Calculated properties

Ga₂Pd₂Ce [No. 129], under biaxial strain of +1.5% in the (110) plane
functional: r2SCAN
spin polarization around the Fermi energy: 56.76 %
largest atomic spin magnetic moment: 0.695 μ_B
E_strained − E_unstrained: 1.012 meV per atom
average in-plane normal stress (+ tensile, − compressive): 0.759 GPa

MoSi2-type Al₂Os, under biaxial strain of +1.6% in the (001) plane
functional: r2SCAN
lowest optical-branch frequency at the BZ center (negative for an imaginary mode): 240.0 1/cm

CuScSTe [No. 25], -2% axial strain in the [001] direction
functional: PET-OMat-S (machine-learned potential)
mean atomic volume: 22 A^3/atom

ilmenite-type MnCoO₃
functional: PBEsol
remark: not the ground state
density of states within about 0.2 eV of the Fermi energy: 0.802 states/eV per atom
spin polarization around the Fermi energy: -50.21 %
largest atomic spin magnetic moment: 2.746 μ_B

CoFeB [No. 46]
functional: LDA
density of states within about 0.2 eV of the Fermi energy: 0.849 states/eV per atom
spin polarization around the Fermi energy: -29.88 %
largest atomic spin magnetic moment: 1.771 μ_B

PbGe2Te3 [P-3m1], +1% biaxial strain in the (0001) plane, other dimensions held
functional: WC
computed Eg^dir: 0.600 eV

Al₃ScO₆ [No. 146]
functional: PBE0
computed E_gap: 7.9 eV

AgCo [No. 187]
functional: PBEsol
density of states within about 0.2 eV of the Fermi energy: 1.132 states/eV per atom
mean carrier speed at the Fermi energy: 3.043 10⁵ m/s
spin polarization around the Fermi energy: -73.49 %
largest atomic spin magnetic moment: 1.854 μ_B

ZnCd₂Se₃ [No. 119], under biaxial strain of -3% in the (001) plane
functional: Stillinger-Weber (force field)
E_strained − E_unstrained: 15.40 meV per atom
average in-plane normal stress (+ tensile, − compressive): -3.227 GPa

MoW₂TiS₈ [No. 25]
functional: LAK
density of states within about 0.4 eV of the Fermi energy: 0.216 states/eV per atom

ordered In₀.₅Ga₀.₂₅Al₀.₂₅P₀.₅As₀.₅ [No. 6], ordered Pm structure with 62% unlike-atom pairs
functional: PBE
computed E_gap: 0.5 eV

AgO2 [Cmcm]
functional: PBE+D3(BJ)
density of states within about 0.2 eV of the Fermi energy: 0.689 states/eV per atom

PtW [No. 51], under biaxial strain of -2% in the (100) plane
functional: LDA
density of states within about 0.2 eV of the Fermi energy: 0.639 states/eV per atom
mean carrier speed at the Fermi energy: 4.194 10⁵ m/s
E_strained − E_unstrained: 28.27 meV per atom
average in-plane normal stress (+ tensile, − compressive): -15.96 GPa

AgYO2 [P63/mmc]
functional: PBEsol
lowest optical-branch frequency at the BZ center (negative for an imaginary mode): 30.25 1/cm
mean clamped-ion dielectric constant: 5.112
orientationally averaged refractive index in the long-wavelength limit: 2.261
linear birefringence (e-ray index minus o-ray index): -0.085

ordered Sn₀.₂₅Si₁.₂₅Ge₀.₅C [No. 146]
functional: MACE-MPA-0 (machine-learned potential)
remark: without LO-TO splitting
maximum zone-center phonon frequency (no LO-TO splitting): 601 1/cm

CrNiPO₅ [No. 15]
functional: PBE+U
magnetization M: 0.0 Bohr magnetons per atom

L12 Pd3Au [Pm-3m], -2% biaxial strain in the (110) plane
functional: EAM (force field)
remark: without LO-TO splitting
maximum zone-center phonon frequency (no LO-TO splitting): 204 1/cm

B1 ZrN, (001) plane strained biaxially by +2.4%, remaining dimensions unchanged
functional: PET-OMAD-S (machine-learned potential)
lowest optical-branch frequency at the BZ center (negative for an imaginary mode): 437.8 1/cm

CuRuCoNi [F-43m]
functional: PET-OMat-S (machine-learned potential)
mean atomic volume: 12 A^3/atom

epsilon-Bi₂O₃, under biaxial strain of -0.5% in the (100) plane
functional: PBE+D3
E_strained − E_unstrained: 0.227 meV per atom
average in-plane normal stress (+ tensile, − compressive): -0.405 GPa

AlAgLi₂ [No. 216]
functional: r2SCAN
mean atomic volume: 15 A^3/atom
lab value: volume = 16.00 Å³/atom (diffraction)

CsCl-type AlRu
functional: PBEsol
single-crystal elastic constant C44: 136.2 GPa
isotropic Poisson ratio (VRH): 0.279
longitudinal sound velocity vl (polycrystalline): 6.788 km s⁻¹
shear sound speed (polycrystalline): 3.758 km s⁻¹
θD from the mean sound velocity: 526.8 K
lab value: Poisson's ratio = 0.28 (polycrystal, experimental column of Table 8)

SiGe [P63mc], on the lattice of SiSn
functional: MACE-MPA-0 (machine-learned potential)
single-crystal elastic constant C44: 26.87 GPa
isotropic Poisson ratio (VRH): 0.100
longitudinal sound velocity vl (polycrystalline): 4.565 km s⁻¹
shear sound speed (polycrystalline): 3.042 km s⁻¹
θD from the mean sound velocity: 328.6 K

ordered Si₁.₅Sn₀.₅C [No. 156], at 4 gigapascals
functional: rev-vdW-DF2
density of states within about 0.2 eV of the Fermi energy: 0.294 states/eV per atom